First-principles data

tetragonal VPd₂Zn (P4/mmm) by r2SCAN meta-GGA => lowest zone-center optical phonon frequency (negative if imaginary) 105.9 cm^-1
orthorhombic BaAsF (Cmcm) by HSEsol+SOC => calculated energy gap 0.00 eV
FePdPt2 (P4/mmm), -0.75% uniaxial strain along [110] by HSE06 hybrid DFT (remark: doubtful) => near-EF spin polarization -32.05 %
trigonal GaSnSb (P3̄m1), -1.5% uniaxial deformation along [11̄00] by r2SCAN meta-GGA (remark: without LO-TO splitting) => highest phonon wavenumber at q = 0 (without LO–TO splitting) 245 cm^-1
Al5P4As (I-4m2) by HSE06 hybrid DFT => calculated energy gap 2.20 eV
C49 HfGe₂, -1% uniaxial deformation along [001] by MACE-MPA-0 (machine-learned potential) (remark: without LO-TO splitting) => highest phonon wavenumber at q = 0 (without LO–TO splitting) 221 cm^-1
Mg2PdAl (P63/mmc) by DFT (PBEsol) => lowest zone-center optical phonon frequency (negative if imaginary) 86.96 cm^-1
L12 Pd₃Sn (Pm3̄m) by TM => volume 15.8 Å^3/atom [observed: volume = 15.61 Å³/atom (diffraction)]
AgBC4N4 (P-43m), +2.25% uniaxial strain along [111] by r2SCAN meta-GGA => energy difference ΔE with respect to the unstrained lattice 0.408 meV per atom, uniaxial stress σ (positive in tension) 0.310 GPa
PbB2SnO6 (R-3), +3% uniaxial strain along [0001] by DFT (PBEsol) => calculated energy gap 3.32 eV
Li3RhO4 (Cmmm), +2% biaxial strain in the (010) plane, other dimensions held by HSE06 hybrid DFT => mean nearest-neighbour (NN) spacing 1.954 Å, minimum distance from Li to its nearest neighbors 1.991 Å, maximum first-shell bond length around lithium 2.268 Å
orthorhombic Lu₂ZnSb (Amm2) by PET-OMAD-S (machine-learned potential) => Voigt–Reuss–Hill shear modulus 25.14 GPa, modulus of elasticity (Hill average) 67.32 GPa, νH 0.339, vL (polycrystal) 3.269 km/s, vt (polycrystal) 1.613 km/s, elastic Debye temperature θD 189.4 K
Pb4SiGe3 (Pmm2) by r2SCAN meta-GGA => DOS near EF (about ±0.2 eV) 0.448 states/eV per atom
Pd2Cu2InSn (I4mm) by DFT-LDA => DOS near EF (about ±0.2 eV) 0.406 states/eV per atom
tetragonal LaRhAl₅ (P4/mmm) by N12-SX => DOS near EF (about ±0.2 eV) 0.200 states/eV per atom
hexagonal Sc₂Cd (P6₃/mmc) by r2SCAN-L => DOS near EF (about ±0.2 eV) 0.739 states/eV per atom